Calculated properties

## In2AlGaSe4 (P1, no. 1)
PET-OMat-S (machine-learned potential) results
V/N: 29.4 Å3/atom

## YZnGeN3 (Cc, no. 9), neutral Zn-site vacancy, simulation box of 36 atoms
DD-r²SCANH results
computed HOMO-LUMO gap: 2.017 eV
total spin moment ms of the cell: 2 μ_B
maximum site-projected spin moment: 0.659 μ_B

## Mg3YPd4 (P4/mmm, no. 123)
MS-B86bl results
DOS within ~0.4 eV of EF: 0.393 states/eV per atom

## triclinic copper(II) tungstate (P-1, no. 2)
DFT (PBEsol) results
remark: not the ground state
DOS within ~0.4 eV of EF: 0.209 states/eV per atom
spin polarization around the Fermi energy: -23.87 %
maximum site-projected spin moment: 0.607 μ_B
measured: ordered moment 0.67 μB (for Cu)

## Ir4CuAuZn6 (C2/m, no. 12)
r²SCAN+D3(BJ) results
DOS within ~0.4 eV of EF: 0.216 states/eV per atom
alloy formation enthalpy from the Cmmm parent compounds Ir2AuZn3 and Ir2CuZn3: 4.339 meV atom⁻¹

## La6PtZn5 (C2/m, no. 12), neutral Zn-site vacancy (next to 8 La, 2 Pt and 4 Zn), simulation box of 36 atoms
AM05 results
DOS within ~0.4 eV of EF: 0.912 states/eV per atom

## MnTe2 (Pa-3), (001) surface, 12.6 Å film
DFT (PBEsol) results
DOS within ~0.2 eV of EF: 0.869 states/eV per atom
spin polarization around the Fermi energy: -67.81 %
maximum site-projected spin moment: 3.102 μ_B

## Ni3Ti-type TiPt3 (0001), 4.5-Å-thick slab
DFT (PBEsol) results
surface energy γ: 2.03 J/m^2

## Yb9Si13Ge2 (Cm), middle pair
DFT (PBEsol) results
remark: doubtful
DOS within ~0.4 eV of EF: 3.056 states/eV per atom

## Sc2IrO6 (P42/mnm, no. 136)
DFT-LDA results
DOS within ~0.4 eV of EF: 0.608 states/eV per atom

## La3NiSi3 (010) (Imm2, no. 44), 6.5-Å-thick slab
r²SCAN+rVV10 results
surface energy γ: 1.57 J/m^2

## Ba4SrAu5 (P4/mmm, no. 123)
hybrid DFT (HSE06) results
DOS within ~0.4 eV of EF: 0.648 states/eV per atom